Calculated properties

Experiment gives unstrained ZrSiO4 (body-centred tetragonal, I41/amd) a band gap of 6.5 eV (approximate experimental value). HSE06@PBE gives tetragonal ZrSiO₄ (I4₁/amd, No. 141) (biaxially strained by -0.75% in the (001) plane) a calculated energy band gap of 6.95 eV.
LAK gives In5N2As3 (C2) (-1.5% biaxial strain in the (001) plane) a calculated energy band gap of 0.00 eV.
GW (G₀W₀@PBE) predicts that Cs2AgYF6 (Fm-3m) has a calculated energy band gap of 6.29 eV.
In the lab, AgIn2 (C16, I4/mcm) at ambient pressure shows a band gap of 0 eV (a metal, no gap). r2SCAN predicts that tetragonal AgIn₂ (I4/mmm, No. 139) (at p = 2 GPa) has a calculated energy band gap of 0.00 eV.
optB88-vdW gives hexagonal ordered GaSe₀.₅S₀.₅ (P6̄m2, No. 187) (under uniaxial strain of +2% in the [11̄00] direction, other dimensions fixed) a calculated energy band gap of 0.83 eV.
Measurements on HfO2 (phase not stated) find a band gap of 5.8 eV (approximate). PBEsol gives orthorhombic HfO₂ (Pca2₁, No. 29) a calculated energy band gap of 4.37 eV.
HSE06@PBE gives TaSbO5 (I4mm) (at 20 GPa) a calculated energy band gap of 2.89 eV.
In the lab, unstrained PbSnO3 (Fd-3m) shows a band gap of 2.8 eV (powder, UV-vis diffuse reflectance). PBE gives tetragonal PbSnO₃ (P4mm, No. 99) (lattice parameters set to PbTiO₃ values) a calculated energy band gap of 2.02 eV.
HSE06@PBE gives AgMg2GaSe4 (Pmn21) (+2.4% biaxial strain in the (010) plane) a calculated energy band gap of 2.29 eV.
PBE+D3(BJ) gives monoclinic MgCd₂HgTe₄ (Cm, No. 8) (uniaxially strained by -2.4% along [001]) a calculated energy band gap of 0.69 eV.
PBEsol gives Pb3HfZr2Se9 (P3m1) (at 2 GPa) a calculated energy band gap of 0.00 eV.
Experimentally, Si0.5Ge0.5 (alloy, amorphous) has an optical gap of 1.45 eV (film, hydrogenated a-Si,Ge:H, about 50 at.% Ge, glow discharge, Tauc plot). GW (G₀W₀@PBE) gives tetragonal ordered Si₀.₅Ge₀.₅ (I4̄m2, No. 119) a calculated energy band gap of 0.95 eV.
PBE predicts that ScAlO3 (R32) has a calculated energy band gap of 4.45 eV.
PBE+D3(BJ) predicts that monoclinic NbWMoS₆ (Cm, No. 8) (biaxially strained by -3% in the (010) plane) has a calculated energy band gap of 0.00 eV.
PBE predicts that monoclinic GeSiN₂O (Cm, No. 8) (uniaxially strained by -0.5% along [100]) has a calculated energy band gap of 3.42 eV.
LDA predicts that trigonal Cr₃NiSb₄ (P3̄m1, No. 164) has a calculated energy band gap of 0.00 eV.